Computed values

tetragonal barium peroxide (uniaxial strain ∥ [001]: +1.5%) was studied in r2SCAN+D3(BJ)-ATM (remark: without LO-TO splitting), where its highest zone-center phonon equals 900 cm⁻¹. Experiment gives unstrained BaO2 (I4/mmm) a highest zone-centre phonon of 843 cm⁻¹ (powder, Raman).
chalcopyrite cadmium tin phosphide [No. 122] (sheared by +4.5% between the [110] and [001] axes) was studied in PBEsol (remark: without LO-TO splitting), where its highest zone-center phonon equals 340 cm⁻¹.
Within PBEsol, LaBiFeAlO6 [R3] (remark: not the ground state; without LO-TO splitting) is found to have a highest zone-center phonon of 688 cm⁻¹.
Within LDA, Ge5Si2Sn [No. 35] ((001) in-plane biaxial strain of +4.5%) (remark: without LO-TO splitting) is found to have a highest zone-center phonon of 361 cm⁻¹.
Within r2SCAN, AgRbTe [No. 129] (remark: without LO-TO splitting) is found to have a highest zone-center phonon of 109 cm⁻¹.
Within PET-MAD-S 1.6 (machine-learned potential), zinc sulphide (ZnS) [No. 156] (remark: without LO-TO splitting) is found to have a highest zone-center phonon of 344 cm⁻¹. In experiments on ZnS (F-43m), the highest zone-centre phonon is 276.9 cm⁻¹ (inelastic neutron scattering at room temperature).
CdSnS2 [P4/mmm] was studied in HSE06 (remark: without LO-TO splitting), where its highest zone-center phonon equals 181 cm⁻¹.
Within PBEsol, MgCdZnTe3 [Cm] (remark: without LO-TO splitting) is found to have a highest zone-center phonon of 255 cm⁻¹.
Ba4Hf3O10 [No. 139] (sheared by +0.75% between the [100] and [001] axes) was studied in r2SCAN (remark: without LO-TO splitting), where its highest zone-center phonon equals 709 cm⁻¹.
Hg3Se2Te2Zn [No. 35] was studied in PBEsol (remark: without LO-TO splitting), where its highest zone-center phonon equals 194 cm⁻¹.
BiIn4P2Sb [No. 156] was studied in r2SCAN (remark: without LO-TO splitting), where its highest zone-center phonon equals 308 cm⁻¹.
CuPdSc2 [No. 225] (at the lattice parameters of PdCuAl2) was studied in LDA (remark: without LO-TO splitting), where its highest zone-center phonon equals 321 cm⁻¹.
Within PET-OMat-S+D3(BJ) (machine-learned potential), bulk Janus 3R-MoSSe (remark: without LO-TO splitting) is found to have a highest zone-center phonon of 437 cm⁻¹. When MoSSe (P3m1) is measured, the highest zone-centre phonon is 442 cm⁻¹ (film, 1 layer, 10 K, Raman).
lutetium(III) sulfide (Lu2S3) [No. 70] was studied in r2SCAN (remark: without LO-TO splitting), where its highest zone-center phonon equals 331 cm⁻¹. Measurements on Lu2S3 (R-3c) find a highest zone-centre phonon of 312 cm⁻¹ (doped, highest Raman peak).
tetragonal barium plumbate [No. 140] ((100) in-plane biaxial strain of -1%) was studied in r2SCAN (remark: without LO-TO splitting), where its highest zone-center phonon equals 638 cm⁻¹.
CdO4Y2 [No. 63] was studied in PBEsol (remark: without LO-TO splitting), where its highest zone-center phonon equals 555 cm⁻¹.
Within PET-OMat-S (machine-learned potential), Cl6MoNa [No. 148] (uniaxial strain ∥ [0001]: +3%) (remark: without LO-TO splitting) is found to have a highest zone-center phonon of 344 cm⁻¹.
Within MACE-MPA-0 (machine-learned potential), Ga2SeTe2 [Cc] (remark: without LO-TO splitting) is found to have a highest zone-center phonon of 239 cm⁻¹.
SrPtSO6 [P312] was studied in PBEsol (remark: without LO-TO splitting), where its highest zone-center phonon equals 736 cm⁻¹.
I4K2Se [No. 139] was studied in PBEsol (remark: without LO-TO splitting), where its highest zone-center phonon equals 156 cm⁻¹.
Within HSE06, Au3Cu [No. 139] ((100) in-plane biaxial strain of +2.4%) (remark: without LO-TO splitting) is found to have a highest zone-center phonon of 147 cm⁻¹.
Mo2SSe2Te [Pm] (-1% biaxial strain in the (001) plane) was studied in rVV10 (remark: without LO-TO splitting), where its highest zone-center phonon equals 379 cm⁻¹.
Within PET-OMAD-S (machine-learned potential), AlGaS4Sr [No. 125] (remark: without LO-TO splitting) is found to have a highest zone-center phonon of 473 cm⁻¹.
Within HISS, WMoCrC3 [P-6] (remark: without LO-TO splitting) is found to have a highest zone-center phonon of 724 cm⁻¹.
cubic indium(III) nitride (+1.6% biaxial strain in (001), no Poisson relaxation) was studied in GFN1-xTB (tight binding) (remark: without LO-TO splitting), where its highest zone-center phonon equals 410 cm⁻¹. Experimentally, InN (F-43m) has a highest zone-centre phonon of 457 cm⁻¹ (film, Raman scattering).
BiIn4Sb3 [No. 215] was studied in PBEsol (remark: without LO-TO splitting), where its highest zone-center phonon equals 167 cm⁻¹.
Within PBEsol, Ni2Cu2Al [I4/mmm] (+1% biaxial strain in the (001) plane) (remark: without LO-TO splitting) is found to have a highest zone-center phonon of 331 cm⁻¹.
K2PtS2 [No. 36] was studied in PBEsol (remark: without LO-TO splitting), where its highest zone-center phonon equals 352 cm⁻¹.
Pb4S3Se3Zn2 [No. 156] was studied in MACE-MPA-0 (machine-learned potential) (remark: without LO-TO splitting), where its highest zone-center phonon equals 270 cm⁻¹.
Ge3S4Sn [No. 6] ((001) in-plane biaxial strain of +2.4%) was studied in rVV10 (remark: without LO-TO splitting), where its highest zone-center phonon equals 305 cm⁻¹.
Within r2SCAN, KLu2FeS6 [R-3] (remark: without LO-TO splitting) is found to have a highest zone-center phonon of 317 cm⁻¹.
wolframite-type magnesium tungsten oxide [No. 13] ((001) in-plane biaxial strain of +1%) was studied in PET-OMAD-S (machine-learned potential) (remark: without LO-TO splitting), where its highest zone-center phonon equals 887 cm⁻¹. In experiments on unstrained MgWO4 (P2/c), the highest zone-centre phonon is 917 cm⁻¹ (Raman spectroscopy).